Computed values

When famatinite Cu₃SbS₄ is calculated with r²SCAN, the shear modulus is 30 GPa and the Young's modulus is 80 GPa.
When tetragonal Co8 Fe3 Ga4 Ta1 (P4/mmm) is calculated with r²SCAN, the shear modulus is 101 GPa and the Young's modulus is 258 GPa.
When orthorhombic Cu2 Fe1 K1 O9 V2 (Cmcm) is calculated with r2SCAN+U, the shear modulus is 25 GPa and the Young's modulus is 63 GPa.
We ran r²SCAN on monoclinic O4 V1 Y1 (P2₁/c) and found that its shear modulus is 48 GPa and its Young's modulus is 126 GPa. Measurements on O4 V1 Y1 (I41/amd) find a Young's modulus of 133 GPa.
When monoclinic Au3 Cu1 Te4 (C2/m) is calculated with r2SCAN+rVV10, the shear modulus is 6 GPa and the Young's modulus is 17 GPa.
When B46C13 (P1) is calculated with r²SCAN, the shear modulus is 227 GPa and the Young's modulus is 524 GPa.
When Co2MnSi (Cmcm) is calculated with r²SCAN, the shear modulus is 126 GPa and the Young's modulus is 320 GPa.
We ran r2SCAN+U on orthorhombic Co1 Mg1 O4 Si1 (Pnma) and found that its shear modulus is 70 GPa and its Young's modulus is 181 GPa.
We ran r2SCAN+U on monoclinic Fe1 Li2 O4 Si1 (P2₁/c) and found that its shear modulus is 46 GPa and its Young's modulus is 119 GPa.
We ran r2SCAN+U on triclinic O32 V25 (P1) and found that its shear modulus is 88 GPa and its Young's modulus is 227 GPa.
When hexagonal Au1 Ba5 Sb3 (P6₃/mcm) is calculated with r²SCAN, the shear modulus is 12 GPa and the Young's modulus is 33 GPa.
When rhombohedral Ni1 O3 Sn1 (R3c) is calculated with r2SCAN+U, the shear modulus is 93 GPa and the Young's modulus is 241 GPa.
When tetragonal Mg1 O4 V2 (I4₁/a) is calculated with r2SCAN+U, the shear modulus is 71 GPa and the Young's modulus is 187 GPa.
When hexagonal Be3 O4 Sr1 (P6̄2c) is calculated with r²SCAN, the shear modulus is 85 GPa and the Young's modulus is 214 GPa.
We ran r2SCAN+rVV10 on triclinic B1 Be2 N1 O6 (P1) and found that its shear modulus is 28 GPa and its Young's modulus is 72 GPa.
When W7Mo (Im-3m) is calculated with r²SCAN, the shear modulus is 154 GPa and the Young's modulus is 397 GPa.
We ran r²SCAN on La2Zr2O7 (Fd-3m) and found that its shear modulus is 89 GPa and its Young's modulus is 228 GPa. Experimentally, it has a shear modulus of 94.2 GPa (pyrochlore, ceramic, 298 K, fully dense value, ultrasonic pulse-echo) and a Young's modulus of 236.2 GPa (polycrystal, 95.5% dense, pulse-echo).
When orthorhombic Co1 Na2 O3 (Cmc2₁) is calculated with r2SCAN+U, the shear modulus is 23 GPa and the Young's modulus is 60 GPa.
When cubic Co1 Ge1 Mn14 (Pm3̄m) is calculated with r²SCAN, the shear modulus is 47 GPa and the Young's modulus is 118 GPa.
We ran r²SCAN on rhombohedral Ir1 Ni3 O6 (R3) and found that its shear modulus is 86 GPa and its Young's modulus is 225 GPa.
We ran r²SCAN on tetragonal Fe1 N1 (P4₂/mnm) and found that its shear modulus is 52 GPa and its Young's modulus is 140 GPa.
When tetragonal Hg5 Pd2 Pt1 Te1 (P4̄m2) is calculated with r2SCAN+rVV10, the shear modulus is 21 GPa and the Young's modulus is 59 GPa.
We ran r²SCAN on CaMgMn2Ge2 (P4mm) and found that its shear modulus is 39 GPa and its Young's modulus is 95 GPa.
We ran r²SCAN on Mo3B2C (Cmmm) and found that its shear modulus is 180 GPa and its Young's modulus is 457 GPa.